DFT results

Task: estimate the MS0 result for MgZrFe4 in F-43m.
Answer: atomic volume 13.7 Å³/atom

Task: estimate the PET-OMat-S (machine-learned potential) result for Lu2TiO5 in Cmcm.
Answer: atomic volume 14.0 Å³/atom

Task: estimate the LDA result for BeAg2TiSe4 in I-4 (at 3 GPa).
Answer: atomic volume 21.0 Å³/atom

Task: estimate the GFN1-xTB (tight binding) result for Ge3Si6C in Cm (-1.5% uniaxial strain parallel to [001]).
Answer: atomic volume 20.3 Å³/atom

Task: estimate the SCAN+rVV10 result for TlAuI2 in C2/m (-1% uniaxial strain parallel to [001]).
Answer: atomic volume 40.3 Å³/atom

Task: estimate the PET-OMAD-S (machine-learned potential) result for BaSr2Zn3O6 in C2 (at 6 GPa).
Answer: atomic volume 14.6 Å³/atom

As measured, MgO (Fm-3m) has a volume of 9.34 Å³/atom (diffraction).
Q: What does optB86b-vdW give for magnesia in R3m?
A: The atomic volume is 12.0 Å³/atom.

Task: estimate the HSE06 result for half-Heusler HfIrBi.
Answer: atomic volume 21.8 Å³/atom

Task: estimate the r2SCAN result for HfTaNbIr in F-43m.
Answer: atomic volume 17.3 Å³/atom

Task: estimate the r2SCAN result for BaCaSr4In2O2 in I4/mmm.
Answer: atomic volume 28.0 Å³/atom

Task: estimate the r2SCAN+rVV10 result for CuAlSn2O6 in R3.
Answer: atomic volume 10.8 Å³/atom

Experiment gives unstrained Ti2Sn (P63/mmc) a volume of 17.81 Å³/atom (diffraction).
Task: estimate the r2SCAN+SOC result for Ti2Sn in P63/mmc ((0001) biaxial strain, ε = +3%).
Answer: atomic volume 19.1 Å³/atom

Q: What does r2SCAN+D3(BJ) give for InGaSe2I2 in Cm ((010) biaxial strain, ε = -0.75%)?
A: The atomic volume is 33.1 Å³/atom.

Q: What does HSE06 give for In3Al4P4As3 in R3m?
A: The atomic volume is 23.7 Å³/atom.

Task: estimate the rMS-RPBEl result for Zr3Cu2AuAl3 in P-62m.
Answer: atomic volume 17.3 Å³/atom

Q: What does PET-OMat-S (machine-learned potential) give for Cu2SiS3 in Cmc21 ((010) biaxial strain, ε = +0.75%)?
A: The atomic volume is 18.0 Å³/atom.